{"compound": "Sn2Pb2SSe2Te", "space_group": "Pmm2", "method": "MS-B86bl", "remark": "doubtful: it includes the strain energy of another functional's geometry", "formation enthalpy [eV/atom]": -0.34}
{"compound": "orthorhombic La4Pd2Zn3Ag3", "space_group": "Fmm2, No. 42", "method": "rev-vdW-DF2", "remark": "doubtful: it includes the strain energy of another functional's geometry", "formation enthalpy [eV/atom]": -0.51}
{"compound": "orthorhombic Ti2PtAl3", "space_group": "Cmmm, No. 65", "method": "r2SCAN", "formation enthalpy [eV/atom]": -0.72}
{"compound": "tetragonal In5P2As3", "space_group": "I-4m2, No. 119", "method": "MACE-MPA-0 (machine-learned potential)", "formation enthalpy [eV/atom]": -0.24}
{"compound": "hexagonal HfGe", "space_group": "P6_3/mmc, No. 194", "method": "TM", "formation enthalpy [eV/atom]": -0.69}
{"compound": "hexagonal PdIn", "space_group": "P6_3/mmc, No. 194", "lab value": "PdIn (Pm-3m): formation enthalpy = -122.8 kJ/mol (powder, 320 K, liquid-tin solution calorimetry)", "method": "LDA", "formation enthalpy [eV/atom]": -0.46}
{"compound": "LaEr2Tl", "space_group": "P4/mmm", "method": "MACE-MPA-0 (machine-learned potential)", "formation enthalpy [eV/atom]": -0.18}
{"compound": "monoclinic Ti4RuIrSi4", "space_group": "C2/m, No. 12", "method": "AM05", "formation enthalpy [eV/atom]": -0.84}
{"compound": "tetragonal Pd4AuGaP", "space_group": "P4/mmm, No. 123", "method": "PBEsol", "formation enthalpy [eV/atom]": -0.51}
{"compound": "trigonal ScCu2GaO4", "space_group": "P-3m1, No. 164", "method": "PBEsol", "formation enthalpy [eV/atom]": -1.87}
{"compound": "monoclinic MgCu2SiS2Te2", "space_group": "C2, No. 5", "method": "PET-OMAD-S (machine-learned potential)", "formation enthalpy [eV/atom]": -0.46}
{"compound": "tetragonal K5BrI4", "space_group": "I4/mmm, No. 139", "method": "rSCAN", "remark": "doubtful: it includes the strain energy of another functional's geometry", "formation enthalpy [eV/atom]": -1.83}
{"compound": "Al3Ga", "space_group": "Pm-3m", "method": "PBEsol", "formation enthalpy [eV/atom]": 0.01}
{"compound": "tetragonal Zr2WMo", "space_group": "P4mm, No. 99", "method": "PET-OMat-S (machine-learned potential)", "formation enthalpy [eV/atom]": 0.03}
{"compound": "In7P6Sb", "space_group": "R3m", "method": "HSE06", "formation enthalpy [eV/atom]": -0.29}
{"compound": "hexagonal Ti4Al3", "space_group": "P6/mmm, No. 191", "method": "MS0", "formation enthalpy [eV/atom]": -0.36}